Calculated properties

We ran PET-OMAD-S (machine-learned potential) on Na2Zn3Te4 (P-43m) and found that its average volume per atom is 29.6 Å³ per atom.

We ran DFT (PBE) on orthorhombic ZnGeN2 (Pna21) (-1% biaxial strain in the (100) plane) and found that its average volume per atom is 11.6 Å³ per atom. As measured, unstrained ZnGeN2 (Pna21) has a volume of 11.40 Å³/atom (diffraction).